We ran DFT-LDA on Bi1 O3 Ti1 in Pm-3m and found that its DOS within ~0.2 eV of EF is 0.449 states/eV per atom.
We ran r2SCAN meta-GGA on AgIn in P4/mmm (+3% biaxial strain in the (110) plane, other dimensions held) and found that its DOS within ~0.2 eV of EF is 0.330 states/eV per atom, its average band velocity magnitude at EF is 12.74 10⁵ m/s, its ΔE vs. the undeformed cell is 15.67 meV atom⁻¹ and its average of the two in-plane principal stresses (tension taken as positive) is 3.732 GPa.
We ran r2SCAN+D3(BJ) on Al1 B2 Ga1 N4 in Cm (ε_biax = -2% in the (100) plane) and found that its mh* (harmonic average over directions) is 0.736 m_e, its ΔE vs. the undeformed cell is 13.45 meV atom⁻¹ and its average of the two in-plane principal stresses (tension taken as positive) is -13.29 GPa.
When unstrained B1 Cs1 Se3 (P21/c) is measured, the volume is 28.56 Å³/atom (diffraction). We ran DFT (PBEsol) on B1 Cs1 Se3 in P21/c (uniaxial strain ∥ [010]: -1%) and found that its average volume per atom is 28.2 Å3/atom.
We ran MACE-MPA-0 (machine-learned potential) on Hf2ZrNbO8 in C222 and found that its lowest zone-center optical phonon frequency (negative if imaginary) is 83.16 cm⁻¹.
We ran DFT (PBEsol) on Ga2 S2 Te1 in I4/mmm and found that its mean NN distance is 2.654 Å, its lattice constant a is 4.574 Å, its lattice parameter c is 9.162 Å and its mean bond length between the Ga site and its 5 nearest neighbours is 2.511 Å.
When LiTlF4 in R-3m is calculated with DFT-LDA, the electron effective mass is 0.61 m_e.
When C3 Hf1 Ta1 V1 in P-3m1 (P-3m1 ordering, 17% unlike pairs) is calculated with DFT (PBEsol), the calculated bandgap energy is 0.00 eV.
In the lab, In0.5Al0.5N (alloy, wurtzite, P63mc) shows an optical gap of 2.56 eV (film, sputtered on sapphire, degenerate n-type 10^20-10^21 cm-3, Burstein-Moss shifted). We ran DFT-LDA on ordered In0.5Al0.5N in P-6m2 and found that its calculated bandgap energy is 0.79 eV.
When As1 Ge2 P3 Zn2 in C2 (at p = 6 GPa) is calculated with DFT (PBE), the calculated Eg^dir is 1.222 eV.
We ran rev-vdW-DF2 on Cd1 S4 Sn3 in P4mm (at p = 6 GPa) and found that its crystal density is 6.059 g/cm^3, its mean NN distance is 2.715 Å, its minimum first-shell distance around Cd is 2.764 Å, its longest Cd–neighbour distance in the first coordination sphere is 2.764 Å and its (V − V0)/V0 is -17.47 %.
When an ultrathin sheet of Hf4 S3 Se4 Te1 is calculated with HSE06 hybrid DFT (remark: doubtful), the conduction band minimum below the vacuum level is 4.87 eV.
We ran DFT (PBEsol) on Al1 Ga2 In1 Sb4 in Cm (at p = 6 GPa) and found that its average volume per atom is 27.3 Å3/atom.
We ran DFT (PBE) on SnSiO4 in C2 (-3% biaxial strain in the (001) plane, other dimensions held) and found that its ΔE vs. the undeformed cell is 6.456 meV atom⁻¹ and its average of the two in-plane principal stresses (tension taken as positive) is -1.577 GPa.
When Al5 As7 Ga1 In1 in Cm (uniaxial strain ∥ [010]: +1%) is calculated with GFN1-xTB (tight binding), the average volume per atom is 22.6 Å3/atom.
When Al1 Ga2 In1 O6 in R3 (under uniaxial strain of -4.5% in the [1-100] direction, other dimensions fixed) is calculated with DFT (PBE), the mean NN distance is 1.918 Å, the minimum first-shell distance around Al is 1.876 Å and the longest Al–neighbour distance in the first coordination sphere is 1.948 Å.
When Cu1 S2 Zn1 in Pmc21 is calculated with DFT (PBE), the lattice constant a is 3.730 Å, the unit-cell edge length b is 6.508 Å, the lattice parameter c is 6.273 Å, the crystal density is 4.210 g/cm^3 and the mean NN distance is 2.294 Å.
When TaO2 in P42/mnm (on the lattice of HfO2) is calculated with r2SCAN meta-GGA, the DOS within ~0.2 eV of EF is 0.670 states/eV per atom.
We ran r2SCAN meta-GGA on Ba2 Ge4 Ni5 in C2/m (ε_biax = +0.8% in the (010) plane) and found that its average volume per atom is 19.4 Å3/atom.
When Ni2 Pd1 Pt1 Si4 in Pm (ε_biax = -2.4% in the (010) plane) is calculated with PET-OMat-S (machine-learned potential), the average volume per atom is 13.5 Å3/atom.
As measured, unstrained I1 Mn1 Sb1 Se2 (C2/m) has a volume of 27.15 Å³/atom (153 K, diffraction). We ran MACE-MPA-0 (machine-learned potential) on I1 Mn1 Sb1 Se2 in C2/m (ε_biax = +4.5% in the (001) plane) and found that its average volume per atom is 29.9 Å3/atom.
When GeSi4 in R-3m is calculated with DFT (PBE), the average volume per atom is 21.0 Å3/atom.
When Ti (P63/mmc) is measured, the volume is 17.66 Å³/atom (diffraction). We ran revTPSS on Ti in Fm-3m and found that its average volume per atom is 16.9 Å3/atom.
We ran HSE06@PBE on K2PtH6 in Fm-3m and found that its calculated Eg^dir is 5.122 eV.
When CdTe (P63mc) is measured, the band gap is 1.47 eV (film, UV-Vis absorption). We ran DFT (PBE) on wurtzite CdTe in P63mc and found that its calculated Eg^dir is 0.593 eV.
When Cl6 Cs2 Cu1 In1 in P-3m1 is calculated with PBE0, the calculated bandgap energy is 3.72 eV.
We ran DFT (PBE) on Al6 Co1 Ni5 in P2/m (ε_biax = -2.4% in the (001) plane) and found that its longest Co–neighbour distance in the first coordination sphere is 2.491 Å and its ε⊥ (normal to the (001) plane) is 2.979 %.
When Al1 La2 Mn1 O6 in P4/mmm (at p = 16 GPa) is calculated with DFT (PBE), the magnetic moment is 0.25 Bohr magnetons per atom.
When fluorite-type NiSi2 (at p = 1.5 GPa) is calculated with r2SCAN meta-GGA, the lowest zone-center optical phonon frequency (negative if imaginary) is 324.1 cm⁻¹.
When TiTaSi4 in C2/m is calculated with WC, the DOS within ~0.4 eV of EF is 0.407 states/eV per atom.
As measured, PbCrO4 (monazite, monoclinic P21/n, P21/c) has a band gap of 2.3 eV (optical absorption). We ran HSEsol on orthorhombic PbCrO4 and found that its calculated Eg^dir is 2.826 eV.
When ordered Hf0.5Ti0.5O2 in I-4m2 (ε_biax = +2.4% in the (001) plane) is calculated with DFT (PBEsol) (remark: without LO-TO splitting), the maximum zone-center phonon frequency (no LO-TO splitting) is 630 cm⁻¹.